Calculated properties

OsCaO₂Se in P4/mmm, at a pressure of 12 GPa
functional: PBE
theoretical E_gap: 0.00 eV

TiAl₂BaO₆ in R32
functional: PBE
atomic volume: 11.2 A^3/atom

SnSiO4 in P2, -1% biaxial strain in the (001) plane
functional: PBEsol
longest O bond length in the first coordination shell: 1.941 angstrom
strain perpendicular to the (001) plane: 0.532 %

GeSi2 in C2/m
functional: PBE
mh* (harmonic average over directions): 0.188 m0

PbCsBr₂I in P4/mmm, -0.8% (100) biaxial strain
functional: PBEsol
lowest optical phonon frequency at Γ (imaginary shown as negative): -30.22 cm⁻¹

Zn₂MnLa in P4/mmm, -3% axial strain along [100] at fixed cross-section
functional: PBEsol
magnetization M: 0.79 μB per atom

Zn₂GeSiN₄ in P2₁, -1.5% (001) biaxial strain
functional: MACE-MPA-0 (machine-learned potential)
elastic strain energy: 5.428 meV per atom
average in-plane stress (tensile positive): -5.185 GPa

AlGa₅P₅As in Cm
functional: r²SCAN
remark: doubtful
me*: 0.26 m0

TiSi₃O₈ in P4̄m2
functional: PBEsol
remark: doubtful
me*: 3.25 m0

SnTiO4 in P-3m1, on the lattice of GeTiO4
functional: r²SCAN
theoretical E_gap: 4.33 eV

Fe₂ZrC in Fm3̄m, at the lattice parameters of TiFe₂C
functional: PBEsol
magnetization M: 0.00 μB per atom

Ge₂VPS₅ in P3m1
functional: rVV10
DOS at the Fermi level: 0.578 states/eV per atom
degree of spin polarisation around EF: 76.54 %
maximum site-projected spin moment: 1.628 Bohr magnetons

PbNbCSn in P3m1, at 1 GPa
functional: PBE
remark: doubtful
lattice constant a: 3.407 angstrom
lattice constant c: 8.550 angstrom
mass density: 8.324 g/cm³
smallest first-neighbour distance of niobium: 1.972 angstrom
longest Nb bond length in the first coordination shell: 1.972 angstrom
dilatation ΔV/V: -3.085 %

CGe2Si7 in R3m
functional: PBEsol
remark: doubtful
DOS near EF (about ±0.2 eV): 0.090 states/eV per atom

Ga4PAsSb2 in Cm
functional: MACE-MPA-0 (machine-learned potential)
Voigt–Reuss–Hill shear modulus: 30.35 GPa
VRH Young's modulus: 77.01 GPa
isotropic Poisson ratio (VRH): 0.269
calculated Vickers hardness (empirical relation): 4.582 GPa
speed of sound (longitudinal, polycrystalline): 4.353 km/s
vt (polycrystal): 2.447 km/s

hcp magnesium in P6₃/mmc, -1.2% (112̄0) biaxial strain
functional: PBE
atomic volume: 22.5 A^3/atom
measured: unstrained Mg (P63/mmc): volume = 23.79 Å³/atom (diffraction)

fluorite-type tin dioxide in Fm3̄m
functional: PBE
DOS near EF (about ±0.2 eV): 0.015 states/eV per atom
relative energy E_rel (reference: P3221 structure): -74.86 meV per atom

hafnium silicate in F4̄3m, +1% (111) biaxial strain
functional: HSE06@PBE
theoretical lowest direct bandgap: 6.343 eV

beryllium in P6₃/mmc, +0.8% (0001) biaxial strain
functional: PET-OMAD-S (machine-learned potential)
elastic strain energy: 0.878 meV per atom
average in-plane stress (tensile positive): 2.205 GPa

PbCdO₂ in P4mm, at a pressure of 3 GPa
functional: rev-vdW-DF2
mh* (harmonic average over directions): 0.469 m0

GdYO3 in P3m1
functional: r²SCAN
remark: doubtful: it includes the strain energy of another functional's geometry
E_f: -3.81 eV/atom

Al₂Ga₂Bi₂S₉ in Pbam
functional: PBEsol
theoretical E_gap: 1.18 eV

ScGa2AlN4 in P3m1, +2.4% biaxial strain in the (0001) plane
functional: LDA
mh* (harmonic average over directions): 1.710 m0

Li3AuO3 in P42/mnm
functional: LDA+U
atomic volume: 10.2 A^3/atom
measured: volume = 10.60 Å³/atom (diffraction)

In₂Na₂GeS₆ in Cc
functional: PBEsol+D3(BJ)
theoretical E_gap: 2.27 eV
measured: band gap = 3.17 eV (powder, 298 K, UV-vis diffuse reflectance)

KCu7O4 in C2/m
functional: PBE
atomic volume: 15.1 A^3/atom

SbAgSn₂Al₂ in P6̄m2
functional: PBE
theoretical E_gap: 0.00 eV

InAl₃N₄ in Cm, uniaxial [010] strain of -0.75%
functional: mBJ
theoretical lowest direct bandgap: 3.183 eV

TaVC2 in P4/mmm, on the lattice of TaNbC2
functional: r²SCAN
bulk modulus B0: 215 GPa

Al₂In₂PAs₃ in R3m, biaxially strained by -2.4% in the (112̄0) plane, cell otherwise fixed
functional: r²SCAN
DOS near EF (about ±0.2 eV): 0.389 states/eV per atom
elastic strain energy: 14.21 meV per atom
average in-plane stress (tensile positive): -5.062 GPa

Sb2SeTe2, sheet, +1% biaxial strain in its plane
functional: PBE
elastic strain energy: 1.497 meV per atom
average in-plane stress (tensile positive): 0.784 N/m

magnesium tin nitride in R3m, at the lattice parameters of MgGeN₂
functional: PBE+D3
lowest optical phonon frequency at Γ (imaginary shown as negative): 50.48 cm⁻¹